Calculated properties

At the HSE level, N₃SeS₄Cl₅ (space group P2₁/c, monoclinic) shows a computed bandgap energy of 3.20 eV.
Experiment gives LaI3 (Cmcm) a band gap of 3.3 eV. According to HSE, lanthanum iodide (LaI₃) (space group Cmcm, orthorhombic) has a computed bandgap energy of 2.65 eV.
At the HSE level, Pt₂Se₃ (space group R-3m, rhombohedral) shows a computed bandgap energy of 0.00 eV.
At the HSE06 with spin-orbit coupling level, antifluorite lithium selenide (space group Fm-3m, cubic) shows a computed bandgap energy of 3.68 eV.
At the HSE level, BiSbTe (space group Pnma, orthorhombic) shows a computed bandgap energy of 0.08 eV.
At the G0W0 with spin-orbit coupling level, ZrCaGeO₅ (space group P-1, triclinic) shows a computed bandgap energy of 6.39 eV.
At the r²SCAN level, Pd₂PuSi₂ (space group I4/mmm, tetragonal) shows a computed bandgap energy of 0.00 eV.
At the r²SCAN level, Al₃Au₃Sr (space group Pmmn, orthorhombic) shows a computed bandgap energy of 0.00 eV.
According to HSEsol, Cd₄Mg₁₁PbTe₁₆ (space group I-42m, tetragonal) (non-spin-polarized) has a computed bandgap energy of 1.87 eV.
Experimentally, Ti3O5 (C2/m) has a band gap of 0.14 eV. At the r²SCAN+U level, trititanium pentoxide (Ti₃O₅) (space group C2/m, monoclinic) shows a computed bandgap energy of 0.55 eV.
At the HSE level, AuB₂₆N₂₇ (space group Cm, monoclinic) shows a computed bandgap energy of 1.90 eV.
According to r²SCAN, Ga₂Rh₅Si (space group Pbam, orthorhombic) has a computed bandgap energy of 0.00 eV.